Simulation summary

| compound | symmetry | functional | cell volume per atom [Å3/atom] | measured |
|---|---|---|---|---|
| Sc8Ge3AsTe4 | R-3m | r2SCAN meta-GGA | 23.2 | - |
| Mg-In-Ga compound Mg4In7Ga | P-1 | r2SCAN meta-GGA | 23.2 | - |
| KCd2AlF8 | P2/m | r2SCAN meta-GGA | 14.1 | - |
| Sc-Ir-Ga compound Sc2Ir3Ga | P-3m1 | r2SCAN meta-GGA | 15.5 | - |
| MnIn2SeS3 | P1 | r2SCAN+rVV10 | 25.3 | - |
| Cs2IrF6 | P-3m1 | r2SCAN meta-GGA | 18.7 | volume 18.78 Å³/atom (296 K, diffraction) |
| SrCa2GaO | P4/mmm | r2SCAN meta-GGA | 23.5 | - |
| Sc-Rh-Ga compound Sc5Rh2Ga5 | Immm | r2SCAN meta-GGA | 18.0 | - |
| Ti-Sn-Bi compound Ti8SnBi2 | C2/m | r2SCAN meta-GGA | 18.9 | - |
| Ba-Zn-Al compound Ba5Zn4Al | P4/mmm | r2SCAN meta-GGA | 34.3 | - |
| NbSeI | R3m | r2SCAN+rVV10 | 26.5 | NbSeI (F-43m): volume 25.95 Å³/atom (diffraction) |
| La5Ge3F | I4/mcm | r2SCAN meta-GGA | 26.8 | - |